Calculated properties

Crystal & Space group & System & Theory & Compression modulus [GPa] & expt. \\
\hline
AlPSe$_4$ & I$\bar{4}$ & - & DFT-PBEsol & 21 & - \\
GaAl$_2$As$_2$Sb & I$\bar{4}$m2 & - & DFT (LDA) & 68 & - \\
NaCl-type lithium hydride & - & - & PET-OMAD-S (machine-learned potential) & 37 & bulk modulus = 32 GPa (polycrystal, 298 K, 7Li isotope, Voigt average of single-crystal constants, ultrasound) \\
zinc-blende mercury(II) selenide & - & at 6 GPa & DFT-PBEsol & 80 & HgSe (F-43m) at ambient pressure: bulk modulus = 50 GPa \\
GaBPSb & P3m1 & - & PET-MAD-S 1.6 (machine-learned potential) & 88 & - \\
MgAuSb & F$\bar{4}$3m & - & DFT-PBEsol & 80 & - \\
Ti$_2$TaRu$_3$ & P4/mmm & - & DFT-PBEsol & 244 & - \\
rock-salt magnesium monosulfide & Fm$\bar{3}$m & - & DFT-PBEsol & 79 & bulk modulus = 78.9 GPa (powder, high-pressure equation of state) \\